Q: What does optB86b-vdW give for Al1 Si1 Te1 [#166]?
A: The calculated density is 3.72 g/cm³ and the formation energy with respect to competing phases is 3 meV atom⁻¹.

Task: estimate the G0W0 from r2SCAN result for Ga1 Ge1 Li2 N1 O3 [#4].
Answer: G0W0 onset of fast impact ionisation for electrons 12.5 eV, one-shot GW band gap adopted for the impact-ionization rate calculation 5.62 eV, G0W0 onset energy for rapid impact ionization by hot holes 11.9 eV and G0W0 quasiparticle lifetime of electrons 15 eV above the conduction band minimum 3.26 fs

Q: What does r2SCAN with the gap of HSE06, with independent particles give for Bi2 I1 O4 Y1 [#123]?
A: The extinction coefficient k of the film at 248 nm is 1.02 and the refractive index n of the film at 248 nm is 2.98.

Task: estimate the r2SCAN+rVV10 result for B1 Li1 Te2 (1 1 0) [#122].
Answer: ionisation energy 5.2 eV

Q: What does r2SCAN+rVV10 give for the (111) surface of RbInAs4 [C2] (remark: may be polar)?
A: The γ_surf is 0.5 J/m^2.

Q: What does r2SCAN give for KBa11Ru3OsH24O3F [Pm]?
A: The ΔEf is -1.0 eV/atom.

Q: What does r2SCAN+U give for tungstic oxide (1 1 2) [#109]?
A: The γ_surf is 0.5 J/m^2.

Task: estimate the phonons alone in r2SCAN, at 300 K result for Dy1 Ga2 Sn14 [#216].
Answer: r2SCAN electron mean free path at 300 K 6.0 nm

Q: What does r2SCAN give for Zr2TaBeB5 [P3m1]?
A: The electrical resistivity at 300 K is 9 μΩ cm.

Task: estimate the r2SCAN result for half-Heusler MgAgAs.
Answer: shear modulus of elasticity 11 GPa and Young's modulus of elasticity 31 GPa

Q: What does r2SCAN+U give for barium molybdate(VI) [#14]?
A: The volume per atom is 17 Å³ per atom.
When BaMoO4 (I41/a) is measured, the volume is 16.67 Å³/atom (298 K, diffraction).

Task: estimate the r2SCAN result for Ag1 B3 Hf1 Mg1 [#164].
Answer: K0 142 GPa

Task: estimate the r2SCAN result for Al1 Fe3 Te2 [#194] (remark: the magnetic order is undecided).
Answer: maximum magnetic moment on an individual atom 2.84 μB, saturation magnetisation μ_0M_s 0.69 T, unsigned degree of spin polarisation at EF 22 % and energy gain of the FM state over the most stable alternative spin configuration 1 meV per magnetic atom

Task: estimate the r2SCAN+U result for Bi2 Co2 Mg1 O8 [#12].
Answer: maximum magnetic moment on an individual atom 2.58 μB, saturation magnetisation μ_0M_s 0.00 T and energy gain of the FM state over the most stable alternative spin configuration -10 meV per magnetic atom

Task: estimate the r2SCAN, from the optical spectrum result for RuVO4 [Cmmm].
Answer: Drude plasma energy ħω_p 3.50 eV

Task: estimate the r2SCAN+rVV10 result for antifluorite dimagnesium stannide (1 1 1).
Answer: γ_surf 0.6 J/m^2

Task: estimate the r2SCAN result for Al2 Cu1 Ni1 [#123].
Answer: mean linear thermal expansion coefficient at 300 K within the full quasi-harmonic approximation (r2SCAN) 13.9 ×10⁻⁶ K⁻¹ and r²SCAN fraction of the positive part of CTE(300 K) compensated by modes with γi < 0 0.00 %

Task: estimate the r2SCAN result for Cs2AgTaTe4 [Fddd].
Answer: shear modulus of elasticity 6 GPa and Young's modulus of elasticity 15 GPa

Q: What does r2SCAN, from the optical spectrum give for Al4 Cu1 [#129]?
A: The Drude plasma energy ħω_p is 6.40 eV.

Q: What does r2SCAN give for Al1 Be2 Cu1 S4 [#82] (temperature: 300)?
A: The κph ∥ c (300 K, BTE, r2SCAN) is 15.43 W m⁻¹ K⁻¹.

Q: What does r2SCAN+U give for Cu1 Mg1 O7 V2 [#13]?
A: The calculated density is 3.68 g/cm³ and the formation energy with respect to competing phases is 10 meV atom⁻¹.

Task: estimate the r2SCAN result for Ba2 K3 P1 [#166] (remark: the magnetic order is undecided).
Answer: maximum magnetic moment on an individual atom 0.03 μB, saturation magnetisation μ_0M_s 0.01 T and unsigned degree of spin polarisation at EF 16 %

Task: estimate the r2SCAN result for Ta₂GaC MAX phase [#194].
Answer: ΔEf -0.6 eV/atom

Task: estimate the PBEsol result for Ac1 Ge2 Ni1 Si1 [#107].
Answer: phonon-limited electrical resistivity at 300 K in the lowest-resistivity direction 8.73 μΩ cm, resistivity anisotropy ρ_max/ρ_min 3.51, resistivity due to phonon scattering at 77 K, calculated with Ziman's formula 1.60 μΩ cm, phonon-limited temperature coefficient of resistivity α (300 K) 0.374 % per K, electron momentum relaxation time at 300 K (Drude model) 18.8 fs and PBEsol plasma energy 4.77 eV